| Compound | Space group | Method | Volume [Å³ per atom] | experimental value |
|---|---|---|---|---|
| Co3S4 | Fd-3m | r²SCAN | 15.1 | volume = 14.84 Å³/atom (diffraction) |